crystal  space group  system  theory  V/N [Å^3/atom]  expt.
CeCo2LaSi2  #99  -  PBEsol  18  -
LuO6Sc2Y  #44  -  r2SCAN  12  -
HfO6V2  #21  -  PBE  21  -
Suzuki-type Cl8Li6Mg  #225  -  MS2  18  -
Fe2IrPd  #123  -1.6% isotropic strain within the (001) plane  PET-OMat-S (machine-learned potential)  13  -
CCa2LaP  #99  under an applied pressure of 2 GPa  PBEsol  24  -
CoNiV6  #200  uniaxial [001] strain of +2%  PBEsol  12  -
AlAs2In2P  #156  -  PET-OMAD-S (machine-learned potential)  25  -
Al4AsSb3  #38  +1.6% isotropic strain within the (001) plane  PBE  29  -
GePbSSe  #38  -  rev-vdW-DF2  24  -
stishovite (SiO2)  P42/mnm  at 9 GPa  MACE-MPA-0 (machine-learned potential)  8  SiO2 (P42/mnm) at ambient pressure: volume 7.79 Å³/atom (diffraction)
Hf10VSb5  I422  -  PBE  21  -
ClIn2PPd3  #160  under an applied pressure of 7.5 GPa  PBEsol  17  -
CuNiO6Ti2  #146  -  PET-OMat-S (machine-learned potential)  10  -
CN2Ta3  #164  -  PBEsol  11  -
AlGa2InO6  #8  -0.8% isotropic strain within the (001) plane  SevenNet-l3i5 (machine-learned potential)  11  -